Within DFT-LDA, MgBi (P6̄m2) (remark: without LO-TO splitting) is found to have a highest Γ-point phonon frequency of 208 1/cm. Within GGA-PBEsol, HgZnSe₂ (P3m1) (remark: without LO-TO splitting) is found to have a highest Γ-point phonon frequency of 209 1/cm. An atomically thin sheet of TiSe₂ was studied in GGA-PBE (remark: without LO-TO splitting), where its highest Γ-point phonon frequency equals 296 1/cm. Within PET-OMat-S (machine-learned potential), Cu2AuGa (Fm-3m) (remark: without LO-TO splitting) is found to have a highest Γ-point phonon frequency of 169 1/cm. t-HfO₂ (at a pressure of 2 GPa) was studied in GGA-PBE (remark: without LO-TO splitting), where its highest Γ-point phonon frequency equals 665 1/cm. Measurements on HfO2 (monoclinic, P21/c) at ambient pressure find a highest zone-centre phonon of 774 cm⁻¹ (highest Raman-active mode, Raman spectroscopy). GaP (R3̄m) was studied in GGA-PBEsol (remark: without LO-TO splitting), where its highest Γ-point phonon frequency equals 459 1/cm. As measured, GaP (zinc blende, F-43m) has a highest zone-centre phonon of 367.3 cm⁻¹ (300 K, Raman scattering). In2SeS (R3m) (+1.5% uniaxial strain along [0001]) was studied in PET-OMat-S+D3(BJ) (machine-learned potential) (remark: without LO-TO splitting), where its highest Γ-point phonon frequency equals 263 1/cm. Li2TaAsO6 (R3) was studied in GGA-PBE (remark: without LO-TO splitting), where its highest Γ-point phonon frequency equals 833 1/cm. MnRu₃ (P4/mmm) was studied in PET-OMat-S (machine-learned potential) (remark: without LO-TO splitting), where its highest Γ-point phonon frequency equals 238 1/cm. An atomically thin sheet of TaAsCl was studied in GGA-PBE (remark: without LO-TO splitting), where its highest Γ-point phonon frequency equals 301 1/cm. Within MACE-MPA-0 (machine-learned potential), Ba₂CrSi₂O₈ (P4bm) (remark: without LO-TO splitting) is found to have a highest Γ-point phonon frequency of 959 1/cm. Within PET-OMAD-S (machine-learned potential), Cd4HgS5 (P3m1) (remark: without LO-TO splitting) is found to have a highest Γ-point phonon frequency of 294 1/cm. Within rev-vdW-DF2, TlI-type SnS (remark: without LO-TO splitting) is found to have a highest Γ-point phonon frequency of 233 1/cm. Within GFN1-xTB (tight binding), InGa₃AlAs₅ (R3m) (remark: without LO-TO splitting) is found to have a highest Γ-point phonon frequency of 336 1/cm. Within PET-OMat-S (machine-learned potential), Pb₂GaBiO₆ (P4/mmm) (remark: without LO-TO splitting) is found to have a highest Γ-point phonon frequency of 683 1/cm. Within optB88-vdW, Ag₃Sn (Pm3̄m) (remark: without LO-TO splitting) is found to have a highest Γ-point phonon frequency of 147 1/cm. Al₃PAs₂ (P3m1) was studied in GGA-PBEsol (remark: without LO-TO splitting), where its highest Γ-point phonon frequency equals 426 1/cm. Within GGA-PBE, La₂Pd₂Bi (P4/mbm) (remark: without LO-TO splitting) is found to have a highest Γ-point phonon frequency of 148 1/cm. Pt3Zn3As2 (Pmm2) was studied in PET-OMat-S (machine-learned potential) (remark: without LO-TO splitting), where its highest Γ-point phonon frequency equals 200 1/cm. GaAlAsSb (R3m) was studied in DFT-LDA (remark: without LO-TO splitting), where its highest Γ-point phonon frequency equals 362 1/cm. ScInN₂ (R3̄m) was studied in GGA-PBEsol (remark: without LO-TO splitting), where its highest Γ-point phonon frequency equals 581 1/cm. Sn₃C₂Ge (P3m1) was studied in PET-OMat-S (machine-learned potential) (remark: without LO-TO splitting), where its highest Γ-point phonon frequency equals 531 1/cm. Within PET-MAD-S 1.6 (machine-learned potential), NaLiCl2 (P4/mmm) (remark: without LO-TO splitting) is found to have a highest Γ-point phonon frequency of 246 1/cm. PbSrIr₂O₆ (P6̄m2) was studied in SevenNet-l3i5 (machine-learned potential) (remark: without LO-TO splitting), where its highest Γ-point phonon frequency equals 693 1/cm.